DFT results

| formula | space group | case | measured | functional | volume [Å³/atom] |
|---|---|---|---|---|---|
| ordered RbAgSe0.5Te0.5 | P-6m2 | -2% biaxial strain in the (10-10) plane | - | vdW-DF3-opt2 | 30.7 |
| cubic spinel cadmium indate | - | +2% biaxial strain in the (110) plane | unstrained CdIn2O4 (Fd-3m): volume 13.75 Å³/atom (diffraction) | vdW-DF-cx | 14.6 |
| cobalt hafnium silicide (Co2HfSi2) | I4/mmm | -0.75% biaxial strain in the (100) plane | - | r2SCAN+rVV10 | 12.9 |
| BiSbO3 | Pna21 | -1.5% uniaxial strain along [100] | - | DFT (r2SCAN) | 17.6 |
| Cd5Se3Te2 | Imm2 | -1.6% biaxial strain in the (010) plane | - | hybrid DFT (HSE06) | 30.9 |
| L21 NbRu2Al | - | - | volume 14.43 Å³/atom (diffraction) | DFT (LDA) | 14.1 |
| yttrium silver sulfide (YAgS2) | Pmm2 | - | - | optB88-vdW | 21.0 |
| ordered Ba0.25Sr0.25Ca0.5N2 | P2 | - | - | SevenNet-l3i5 (machine-learned potential) | 15.4 |
| CaO2 | Cmcm | -3% biaxial strain in the (001) plane | - | PET-OMat-S (machine-learned potential) | 13.9 |
| zirconium platinum arsenide (ZrPt5As) | P4/mmm | - | - | DFT (PBEsol) | 16.3 |
| scheelite-type SrMoO4 | I41/a | - | volume 14.55 Å³/atom (diffraction) | DFT (PBEsol) | 14.4 |
| sodium lead mercury chloride (Na2PbHgCl6) | R3 | - | - | vdW-DF2 | 28.4 |
| SrAu2 | Fd-3m | - | SrAu2 (Imma): volume 24.15 Å³/atom (diffraction) | optPBE-vdW | 23.9 |
| cesium lithium indium chloride (Cs2LiInCl6) | Fm-3m | at 1 GPa | Cs2LiInCl6 (R-3m) at ambient pressure: volume 28.02 Å³/atom (diffraction) | TPSS | 27.2 |
| Ta2NbPd | P4/mmm | - | - | DFT (PBEsol) | 16.7 |
| phi-AgIn2 | I4/mcm | at 2 GPa | AgIn2 (I4/mcm) at ambient pressure: volume 22.17 Å³/atom (diffraction) | hybrid DFT (HSE06) | 21.9 |
| Y3AuCu2 | P4/mmm | - | - | HSE12 | 22.0 |
| intermetallic CoNi3 | R-3m | - | - | r2SCAN+rVV10 | 10.4 |
| intermetallic LiZn3 | P63/mmc | - | - | HSE12s | 14.8 |
| YTi2InC | P4/mmm | - | - | SOGGA | 17.3 |
| ordered Sc0.5Al0.5N | Cmmm | - | - | DFT (r2SCAN) | 12.8 |
| Cd2YBiO6 | R3 | - | - | DFT (LDA) | 13.5 |
| intermetallic Sc2HfIr2 | P-3m1 | - | - | vdW-DF3-opt2 | 19.5 |
| cubic silicon hexaboride | - | - | volume 10.06 Å³/atom (diffraction) | DFT (LDA) | 9.8 |
| intermetallic ScCoPtAg | Pmmm | - | - | r2SCAN+rVV10 | 15.4 |
| lithium lanthanum lutetium telluride (Li2LaLuTe4) | P2/m | - | - | DFT (r2SCAN) | 30.0 |
| zirconium titanium ruthenium nitride (ZrTiRuN3) | P312 | - | - | DFT (PBEsol) | 10.3 |
| rock salt cadmium oxide | - | - | volume 12.94 Å³/atom (diffraction) | DFT (PBEsol) | 12.9 |
| scandium hafnium telluride (Sc2HfTe4) | Cmmm | +2% biaxial strain in the (001) plane | - | DFT (PBEsol) | 27.5 |
| Ta2V2GeSi | P4mm | - | - | LAK | 15.3 |
| ordered Cd0.75Hg0.25S0.75Se0.25 | Amm2 | - | - | r2SCAN+SOC | 26.3 |
| MnTe2 (manganese ditelluride) | P-3m1 | - | MnTe2 (Pa-3): volume 27.89 Å³/atom (diffraction) | rVV10 | 26.8 |